Compound & Space group & Theory & Result & expt. \\
\hline
Cs3 Np1 O6 Sr2 & #12 & r2SCAN shifted to the HSE06 gap & RI at 589 nm (16° from the c axis) 1.86; 589 nm refractive index along an indicatrix axis inclined at 33° to a 1.89; real part of the refractive index for E ∥ b at 589 nm 1.90 & - \\
Cd1 Cl1 H1 S1 & #31 & HSE & theoretical band gap E$_{g}$ 2.9 eV & - \\
Ba2MnZrTe5 & Cmc21 & r2SCAN+rVV10 & Mn–Te nearest-neighbor distance 2.65 Å; Zr–Te nearest-neighbor distance 2.88 Å; Ba–Te nearest-neighbor distance 3.38 Å & - \\
Hg1 Th2 & #140 & r²SCAN & atomic volume 30 A^3/atom & volume = 29.13 Å³/atom (diffraction) \\